Ni₂Si (space group #189) by MACE-MPA-0 (machine-learned potential) -> ΔE_f -0.55 eV atom⁻¹; vs lab value: Ni2Si (δ, orthorhombic, Pnma): formation enthalpy -33.6 kcal/mol, or -0.486 eV/atom
Pb₂CdSeTe₂ (space group #164), Bi incorporated on the Te sublattice, 1 out of 8 by AM05 (remark: doubtful: it includes the strain energy of another functional's geometry) -> substitutional energy 1.44 eV
ScPd₅Si (space group #123), In incorporated on the Si sublattice, 1 out of 4 by r2SCAN+rVV10 -> near-Fermi-level density of states (DOS, window half-width ≈ 0.4 eV) 0.249 states/eV per atom
In₇N₂PAs₄ (space group #44), neutral P on the In site (site 5 of 7), 28 atoms per supercell, pure elements as reference by PBEsol -> defect formation enthalpy ΔH_f 0.32 eV
Mn₄FePtNi₄, film with its surfaces parallel to the (110) planes, about 9 Å thick, orientation given in the ordered crystal's axes, with chromium in place of the outermost manganese by PBEsol -> near-Fermi-level density of states (DOS, window half-width ≈ 0.2 eV) 0.780 states/eV per atom, spin polarization near the Fermi level -0.86 %, largest atomic spin magnetic moment 3.718 μB
Ag₃In₄Sn (space group #156), neutral N in an interstitial position, 32 atoms per supercell, pure elements as reference by SOGGA11 (remark: doubtful: it includes the strain energy of another functional's geometry) -> defect formation enthalpy ΔH_f 2.01 eV
HfTi₂MoN₄(112̄0) surface (space group #164), 4.4-Å-thick slab by r2SCAN -> avg. NN distance r_NN 2.066 Å, film thickness t from the outermost nuclear positions 3.196 Å, shortest interatomic distance 2.029 Å
ordered In₀.₄Al₀.₆P₀.₆As₀.₄ (space group #44) by r2SCAN+D3(BJ)-ATM -> harmonic mean of the directional hole effective masses 0.271 m0
ordered Mg₀.₅Cd₀.₂₅Hg₀.₂₅Te₀.₇₅Se₀.₂₅ (space group #1) by PBEsol -> calculated band gap E_g 0.99 eV
Bi₂OS₂ (space group #36), neutral S vacancy defect (3-fold site), cell size N_atoms = 30 by HSE06 -> calculated maximum gap around the Fermi energy 1.402 eV, calculated energy separation between the highest filled and lowest empty states 1.402 eV; vs lab value: Bi2OS2 (P4/nmm): optical gap 0.99 eV (from a Tauc plot that assumes a direct transition, at an unstated temperature, by diffuse reflectance, on a powder)
LaScAl₂O₆ (space group #123) by PBEsol -> ΔE_mix vs. Pm3̄m LaAlO₃ and Pm3̄m ScAlO₃ 12.32 meV per atom
IrZnIn2 (space group P63/mmc), neutral Ne interstitial, 32-atom cell by WC -> near-Fermi-level density of states (DOS, window half-width ≈ 0.4 eV) 0.241 states/eV per atom
CsGdTe4 (space group P4/nbm), (100) surface, 10.2 Å film by HISS -> ionisation energy 5.01 eV
BaHfF6 (space group Cmme) by PBEsol (remark: doubtful: two programs disagree under PBEsol) -> volume per atom 14.8 A^3/atom
CaFeSn₃(100) surface (space group #107), 4.7-Å-thick slab by SCAN+rVV10 (remark: doubtful: it includes the strain energy of another functional's geometry) -> E_surf 0.71 J/m2
SrZn3 (space group Pmmn), (100) surface, 10.7 Å film by r2SCAN+SOC -> WF 3.51 eV
Co₂PdSi₂(100) surface (space group #127), 6.6-Å-thick slab by vdW-DF-C09 -> WF 4.78 eV
Zr₂Si (space group #139) by r2SCAN+SOC -> volume per atom 19.5 A^3/atom; vs lab value: Zr2Si (I4/mcm): volume 19.29 Å³/atom (diffraction)
NpI₃(0001) surface (space group #176), 9.1-Å-thick slab by PBEsol (remark: not the ground state) -> largest atomic spin magnetic moment 3.872 μB
Ta2MoN3 (space group P-6m2), (11-20) surface, 4.4 Å film by r2SCAN -> avg. NN distance r_NN 2.078 Å, film thickness t from the outermost nuclear positions 2.769 Å, shortest interatomic distance 2.025 Å
BaCaSi(010) surface (space group #62), 12.5-Å-thick slab by BLYP -> calculated band gap E_g 0.24 eV
HfTi₅Ga₆(001) surface (space group #71), 11.9-Å-thick slab by PBEsol -> WF 4.08 eV
ordered TaNiGe₀.₅Si₀.₅(010) surface (space group #26), 21.2-Å-thick slab by MS-B86bl -> WF 4.16 eV
Y₃Co₇Ni₂ (space group #12), neutral Co vacancy defect (6-fold site), cell size N_atoms = 36 by r2SCAN -> mean radial shift ⟨Δr⟩ of the defect's first neighbours (negative if inward) 0.047 Å, maximum change in position of a host atom 0.088 Å